Calculated properties

formula	space group	system	theory	net magnetic moment μ [μB/atom]	expt.
InCuPdCo	F-43m, cubic	with the lattice vectors of CoNiCuIn	LDA	0.00	-
CrZnF6	R-3, rhombohedral	with the lattice vectors of ZnPtF6	PBE	0.25	-
SnGa2Co6Mn3	P-3m1, trigonal	uniaxial strain ε = -2.4% along [0001]	PBEsol	1.10	-
Mn2Ca3O6	R-3c, rhombohedral	-	r²SCAN	0.18	-
FePt	P4/mmm, tetragonal	with the lattice vectors of NiFe	PBEsol	1.12	unstrained Fe0.5Pt0.5 (alloy, Fm-3m): saturation moment per atom 1.48 μB (4.2 K, magnetization)
MnSe	R-3m, rhombohedral	under biaxial strain of -2% in the (11-20) plane	PBEsol	0.00	-
V2CaBaO6	P-6m2, hexagonal	-	PBEsol	0.05	-
MnFeSSe	R3m, rhombohedral	with the lattice vectors of MgMnSSe	PBEsol	2.01	-